Compound & Symmetry & Case & Functional & Remark & Result & experiment \\
\hline
wurtzite BP & P63mc & - & LDA & - & mean atomic volume 11 Å^3/atom & BP (F-43m): volume 11.77 Å³/atom (diffraction) \\
In3Ga2AlAs6 & P3m1 & - & GGA-PBEsol & - & density 5.220 g cm⁻³; average nearest-neighbor distance 2.522 Å; unit-cell edge length a 4.144 Å; c-axis lattice parameter 20.54 Å; As-site bond length averaged over the 4 nearest neighbours 2.549 Å & - \\
orthorhombic YMnGe$_2$O$_7$ & Cmme, #67 & - & PBE+U & - & mean atomic volume 12 Å^3/atom & - \\
rocksalt ZrC & - & +4.5% strain along the [001] axis, no transverse cell relaxation & LDA & without LO-TO splitting & ω$_{max}$(Γ) 451 cm-1 & unstrained ZrC (Fm-3m): zone-centre TO phonon 13 THz (zone-centre optical mode, TO and LO not distinguished) \\
tetragonal TiHfCN & P4/mmm, #123 & -1% (001) biaxial strain & GGA-PBE & - & mean atomic volume 11 Å^3/atom & - \\
trigonal NbSi$_7$C$_8$ & P3m1, #156 & - & GGA-PBEsol & doubtful: it includes the strain energy of another functional's geometry & formation energy per atom -0.1 eV atom⁻¹ & - \\
hexagonal Y$_2$InGaO$_6$ & P$\bar{6}$m2, #187 & +3% (0001) biaxial strain & HSE06@PBE & - & calculated lowest direct band-gap energy E$_{dir}$ 4.230 eV & - \\
tetragonal Pb$_3$HfTi$_2$O$_9$ & P4/mmm, #123 & - & GGA-PBE & doubtful: it includes the strain energy of another functional's geometry & formation energy per atom -2.3 eV atom⁻¹ & - \\
GeSi5N8 & Pm & +2% uniaxial strain along [010], other dimensions held & PET-OMAD-S (machine-learned potential) & - & strain energy 6.204 meV atom⁻¹; uniaxial stress (+ tensile, − compressive) 9.071 GPa & - \\
cubic CaCl$_2$ & Fm$\bar{3}$m, #225 & +3% (001) biaxial strain & AM05 & - & strain energy 12.20 meV atom⁻¹; ⟨σ$_∥$⟩ (tension positive) 2.639 GPa & - \\
hexagonal Hf$_3$Ge$_2$ & P6$_3$/mmc, #194 & - & PET-OMAD-S (machine-learned potential) & doubtful: the cell is unstable against strain in DFT & elastic stiffness coefficient c$_{11}$ 114.6 GPa; elastic stiffness coefficient c$_{12}$ 54.03 GPa; elastic stiffness coefficient c$_{13}$ 80.26 GPa; elastic stiffness coefficient c$_{33}$ 170.1 GPa; elastic stiffness coefficient c$_{44}$ -155.9 GPa & - \\
GaFe3O6 & R3 & - & r²SCAN+rVV10 & - & largest single-site spin moment (m$_{max}$) 4.015 μB & - \\
monoclinic Ti$_2$SnO$_6$ & C2, #5 & -1% (001) biaxial strain & GGA-PBEsol & doubtful & m$_e$* 2.05 m₀ & - \\
orthorhombic HfSnO$_4$ & Cmmm, #65 & +1% [100] uniaxial strain & HSE06@PBE & - & calculated lowest direct band-gap energy E$_{dir}$ 3.840 eV & - \\
rhombohedral EuCu$_3$Si$_7$ & R$\bar{3}$c, #167 & - & PBE+U & - & unit-cell edge length a 7.860 Å; c-axis lattice parameter 19.48 Å & - \\
monoclinic Hf$_3$ZrC$_2$N$_2$ & Pm, #6 & -0.5% [001] uniaxial strain & vdW-DF-cx & - & electronic density of states near the Fermi level (within about 0.2 eV) 0.244 states/eV per atom & - \\